First-principles data

crystal, symmetry, system, method, remark, result, experimental value
HgZn4S2Te3, R3m, (0001) plane strained biaxially by +1%, PBE0, -, computed min. direct gap 0.983 eV, -
RhPt2Cu4Ni, I4/mmm, (001) plane strained biaxially by -0.5%, r2SCAN+SOC, -, N(E) within ~0.2 eV of E_F 1.210 states/eV per atom; strain energy per atom 0.380 meV/atom; average in-plane stress (σ_xx + σ_yy)/2 (tensile > 0) -0.854 GPa, -
Ta3Co4Cu, Pmmm, -, MACE-MPA-0 (machine-learned potential), -, lowest ω_opt(Γ) (< 0 if imaginary) 56.54 1/cm, -
LaCoSn, P4/nmm, -, MACE-MPA-0 (machine-learned potential), -, polycrystalline shear modulus in the Voigt-Reuss-Hill approximation 24.88 GPa; E_VRH 64.85 GPa; C11 99.58 GPa; C12 36.51 GPa; C13 32.10 GPa; C33 94.18 GPa, -
Rb5RhSeO2, P4/mmm, -, DFT-LDA, -, formation energy -1.1 eV per atom, -
MgPbSSe, P-6m2, "+1.6% biaxial strain in (0001), no Poisson relaxation", PET-MAD-S 1.6+D3(BJ) (machine-learned potential), -, strain energy per atom 4.684 meV/atom; average in-plane stress (σ_xx + σ_yy)/2 (tensile > 0) 1.964 GPa, -
FeNi2Te4, C2/m, -, DFT (PBEsol), -, length of lattice vector a 12.24 Å; cell parameter along the b axis 3.870 Å; lattice parameter c 6.592 Å; ρ_calc 8.458 g/cm^3; mean nearest-neighbour distance 2.549 Å; lattice angle β of the conventional cell 120.7 °, -
Fe8Pt6CoPd, P-1, under an applied pressure of 15 GPa, hybrid DFT (HSE06), -, computed E_gap 0.0 eV, -
Kr, Fm-3m, -, rVV10, -, electron band mass 0.43 m_e, "Kr (solid, Fm-3m): electron mass 0.5 m_e (from Wannier series of methyl iodide impurity, impurity absorption spectra)"
Sn4H6Cl10Ge4, P-1, -, vdW-DF-C09, doubtful, orientationally averaged effective hole mass (harmonic average) 3.579 m_e, -
AlGeNO2, Imma, -, hybrid DFT (HSE06), -, computed min. direct gap 0.882 eV; orientationally averaged effective hole mass (harmonic average) 0.575 m_e, -
Y2O2Te, I4/mmm, "+2% biaxial strain in the (110) plane, other dimensions held", DFT (PBEsol), without LO-TO splitting, highest Γ-point phonon frequency 508 1/cm, -
In4PbGe3Te4, Pm, -, r2SCAN+D3(BJ), -, shortest Ge–neighbor distance in the first coordination shell 2.476 Å; d_max from Ge to its first coordination shell 2.743 Å, -
PtCo2PdNi4, Pmmm, -1% uniaxial strain along [100], DFT (PBEsol), -, net spin moment 0.9 μB/atom, -
Ca2BiNbO6, C2/m, -, SevenNet-0 (machine-learned potential), -, formation energy -2.5 eV per atom, -
HfTi2GeO8, Cmmm, -, DFT (r2SCAN), -, ρ_calc 6.167 g/cm^3; mean nearest-neighbour distance 1.940 Å; length of lattice vector a 6.484 Å; cell parameter along the b axis 6.542 Å; lattice parameter c 6.028 Å; mean distance d_avg of the 6 nearest atoms from the Ti site 1.969 Å, -
Zr3TaC2, C2/m, -, OFR2, -, formation energy -0.7 eV per atom, -
W2B (ditungsten boride), I4/mcm, shear strain of +5.4% between the [001] and [100] directions, r2SCAN+SOC, -, N(E) within ~0.2 eV of E_F 0.485 states/eV per atom, -
HfSn2TiS8, C2/m, "+3.6% biaxial strain in (001), no Poisson relaxation", optPBE-vdW, -, computed E_gap 0.0 eV, -
BaSrMg4O6, C2/m, -, DFT (PBEsol), -, cell volume per atom 12 Å3/atom, -
Rb2PdH6, Fm-3m, "+1% biaxial strain in (001), no Poisson relaxation", GW (G0W0@r2SCAN), -, computed E_gap 6.2 eV, -
MnOs6Ga, P-6m2, -, DFT-LDA, -, formation energy 0.2 eV per atom, -
Te (tellurium), P3_121, [0001] axis strained uniaxially by +1.2%, BLYP, -, strain energy per atom 0.650 meV/atom; uniaxial tensile stress (negative in compression) 0.409 GPa, -
rhombohedral perovskite LaCuO3, -, (0001) plane strained biaxially by +1%, DFT (r2SCAN), -, cell volume per atom 12 Å3/atom, unstrained LaCuO3 (R-3c): volume 11.54 Å³/atom (diffraction)